With DFT-r2SCAN, we obtain for manganese antimonide (P63/mmc, no. 194) a net magnetization of 1.68 μB per atom. In the lab, it shows a saturation moment per atom of 1.75 μB.
With DFT-PBE, we obtain for CoPd (P-6m2, no. 187) a net magnetization of 1.13 μB per atom. As measured, CoPd (alloy, Fm-3m) has a saturation moment per atom of 1.165 μB (magnetic induction).